According to r2SCAN meta-GGA, Al4Co3Ni (space group Im-3m) has a magnetization M of 0.21 μB per atom.

According to PET-MAD-S 1.6 (machine-learned potential), C2TiZr (space group I4_1/amd) has a lowest optical phonon frequency at Γ (imaginary shown as negative) of 201.5 1/cm.

At the DFT (PBEsol) level, TiMo (space group Pm-3m) shows a K_0 of 186 GPa.

At the PET-OMAD-S (machine-learned potential) level, ClCs4F3 (space group Pm-3m) shows a Hill-averaged shear modulus G_H of 9.53 GPa, a Young's modulus E in the Hill approximation of 25.02 GPa, an ω_max(Γ) of the simulation cell of 186.0 1/cm, a Poisson's ratio (Hill) of 0.312, a polycrystalline P-wave velocity of 2.899 km s⁻¹ and an aggregate shear-wave velocity V_S of 1.514 km s⁻¹.

According to DFT (PBEsol), O3SiZn (space group R-3c) has a Debye temperature derived from elastic moduli of 466.4 K.

According to DFT (PBE), A15 IrMo3 (remark: doubtful) has an electronic DOS in a window of about ±0.2 eV centered on the Fermi energy of 1.054 states/eV per atom.

According to DFT (PBEsol), B6La (space group Pm-3m) has a Poisson's ratio (Hill) of 0.203, a polycrystalline P-wave velocity of 8.655 km s⁻¹, an aggregate shear-wave velocity V_S of 5.285 km s⁻¹ and a Debye temperature derived from elastic moduli of 804.7 K. Experiment gives B6La (Pm-3m) a Poisson's ratio of 0.2 and a Debye temperature of 396 K.

At the DFT (PBEsol) level, MgO3Zn2 (space group P3m1) (+1% uniaxial strain parallel to [0001]) shows a computed E_gap of 1.20 eV. In experiments on MgO3Zn2 (alloy, P63mc), the band gap is 3.99 eV (film, optical transmission).

At the DFT (PBE) level, ZrO2 (space group P42/nmc) (+2% uniaxial strain along [110]) shows an average volume per atom of 11.6 Å^3/atom. In the lab, unstrained ZrO2 (P42/nmc) shows a volume of 11.16 Å³/atom (diffraction).

According to HSE06@PBE, alpha-LiAlO2 (space group R-3m) (-4.5% uniaxial strain along [0001], other dimensions held) has a computed minimum vertical band gap of 8.581 eV.

According to HSE06@PBE, BGaP2 (space group P3m1) ((0001) in-plane biaxial strain of +1.2%) has a computed minimum vertical band gap of 1.714 eV.

According to DFT-LDA, AuAgZn2 (space group Fm-3m) has an average volume per atom of 14.7 Å^3/atom. In experiments on it, the volume is 15.60 Å³/atom (diffraction).